compound & symmetry & case & lab value & method & remark & result \\
\hline
AlC₂Ti₃ & P6₃/mmc, no. 194 & - & - & revTPSS & doubtful: the average over energy may be far from the value at the Fermi level itself, and can even change the other way & density of states N(E) averaged over approximately EF ± 0.4 eV 0.321 states/eV per atom \\
Si3Ge3N8 & Pm & -1.5% biaxial strain in the (001) plane & - & PBEsol+D3(BJ) & doubtful: it includes the strain energy of another functional's geometry & strain energy 7.108 meV atom⁻¹ \\
Fe₂PdPt & Cmmm, no. 65 & at 2 GPa & - & r²SCAN & - & density of states N(E) averaged over approximately EF ± 0.2 eV 0.577 states/eV per atom; average vF 4.863 10⁵ m/s; near-EF spin polarization -51.52 %; highest spin magnetic moment among all atomic sites 3.167 Bohr magnetons \\
rock-salt CsF & Fm3̄m, no. 225 & +1% biaxial strain in the (001) plane & CsF (Fm-3m): highest zone-centre phonon 127 cm⁻¹ (film, far-infrared transmission) & GGA-PBEsol & without LO-TO splitting & highest-frequency Γ mode without LO–TO splitting 122 cm-1 \\
Al₃As₂In₃Sb₄ & Cm, no. 8 & +2.25% uniaxial strain along [001] & - & GGA-PBE & - & length of lattice vector a 19.10 Å; lattice parameter b 4.436 Å; unit cell dimension c 9.109 Å; mass per unit volume 4.715 g/cm^3; mean nearest-neighbour distance 2.678 Å; shortest Al–neighbor distance in the first coordination shell 2.606 Å \\
CaTaB4C4 & P4/m & - & - & MACE-MPA-0 (machine-learned potential) & - & bulk modulus B0 206 GPa \\
CdS₃Te₃Zn₅ & P3m1, no. 156 & - & - & Stillinger-Weber (force field) & without LO-TO splitting & highest-frequency Γ mode without LO–TO splitting 437 cm-1 \\
orthorhombic tridymite (O₂Si) & C222₁, no. 20 & +1% biaxial strain in the (001) plane & unstrained O2Si (hexagonal, P3121): band gap 8.9 eV (direct) & HSE06@PBE & - & calculated energy gap 7.4 eV \\
Al₂InP₃ & Imm2, no. 44 & - & - & GGA-PBEsol & - & length of lattice vector a 3.958 Å; lattice parameter b 11.87 Å; unit cell dimension c 5.602 Å; mass per unit volume 3.302 g/cm^3; mean nearest-neighbour distance 2.390 Å \\
ordered Mg₀.₂₅Cd₀.₇₅S & Amm2, no. 38 & - & - & GGA-PBE & - & length of lattice vector a 4.148 Å; lattice parameter b 8.287 Å; unit cell dimension c 11.70 Å; mass per unit volume 4.043 g/cm^3; mean nearest-neighbour distance 2.515 Å; shortest Mg–neighbor distance in the first coordination shell 2.478 Å \\
FeLiO₂ & P6₃mc, no. 186 & +1.5% biaxial strain in the (0001) plane, other dimensions held & unstrained FeLiO2 (tetragonal, I41/amd): ordered moment 4.5 μB (for Fe, 77 K) & GGA-PBE & not the ground state & near-EF spin polarization 7.51 %; highest spin magnetic moment among all atomic sites 3.916 Bohr magnetons; strain energy 3.000 meV atom⁻¹; mean biaxial stress (tension positive) 4.126 GPa \\
AgCd₂Sn₂ & I4₁/amd, no. 141 & - & - & GGA-PBE & - & calculated energy gap 0.0 eV \\